Computed values

DFT-PBE gives nickel chromite (NiCr$_{2}$O$_{4}$) (Fd$\bar{3}$m, cubic) a lattice constant a of 8.340 Å, a density of 5.192 g/cm³ and a mean distance to the nearest neighbour of 1.983 Å. In the lab, it shows a = 8.32 Å (H1_1 (spinel type), diffraction) and a density of 5.27 g/cm³ (spinel).
DFT-PBEsol predicts that γ-TaNO (under uniaxial strain of -1.6% in the [100] direction) has a lattice constant a of 12.85 Å, a lattice constant b of 3.890 Å, a lattice constant c of 6.710 Å, a density of 8.751 g/cm³, a mean distance to the nearest neighbour of 1.945 Å and a shortest distance from O to its first shell of neighbours of 1.913 Å. Experimentally, TaNO (C2/m) has a = 12.931, b = 3.874, c = 6.698 Å (powder X-ray diffraction, on the paper's own axes).
DFT-r2SCAN gives WTaCN (Pm, monoclinic) (+1.5% (001) biaxial strain) a lattice constant a of 5.139 Å, a lattice constant b of 2.969 Å, a lattice constant c of 11.47 Å, a density of 14.84 g/cm³, a mean distance to the nearest neighbour of 2.197 Å and a shortest distance from W to its first shell of neighbours of 2.155 Å.
DFT-PBEsol gives ZrPt$_{6}$Si$_{6}$ (P6/mmm, hexagonal) (under 10 GPa pressure) a lattice constant a of 5.355 Å, a lattice constant c of 7.672 Å, a density of 12.46 g/cm³, a mean distance to the nearest neighbour of 2.461 Å and a mean distance from the Zr site to its 2 nearest neighbours of 2.649 Å.
PBE+D3(BJ) gives ordered In$_{0.25}$Ga$_{0.75}$Se (Cm, monoclinic) (under uniaxial strain of +2.25% in the [100] direction) a lattice constant a of 16.63 Å, a lattice constant b of 3.829 Å, a lattice constant c of 6.646 Å, a density of 5.077 g/cm³, a mean distance to the nearest neighbour of 2.499 Å and a shortest distance from In to its first shell of neighbours of 2.594 Å.
DFT-PBEsol predicts that CdZnS2 (P3m1) (+0.5% biaxial strain in the (0001) plane) has a lattice constant a of 3.957 Å, a lattice constant c of 13.01 Å, a density of 4.553 g/cm³, a mean distance to the nearest neighbour of 2.392 Å, a shortest distance from S to its first shell of neighbours of 2.316 Å and a longest distance from S to its first shell of neighbours of 2.516 Å.
DFT-PBEsol gives KLaSnNbO$_{6}$ (F$\bar{4}$3m, cubic) (under 2.5 GPa pressure) a lattice constant a of 8.037 Å, a density of 6.214 g/cm³, a mean distance to the nearest neighbour of 2.166 Å and a mean distance from the Sn site to its 6 nearest neighbours of 2.025 Å.
DFT-PBE predicts that ordered SiTe$_{0.5}$S$_{1.5}$ (C2, monoclinic) has a lattice constant a of 10.45 Å, a lattice constant b of 5.749 Å, a lattice constant c of 6.148 Å, a density of 2.922 g/cm³, a mean distance to the nearest neighbour of 2.221 Å and a β of the conventional cell of 120.5 °.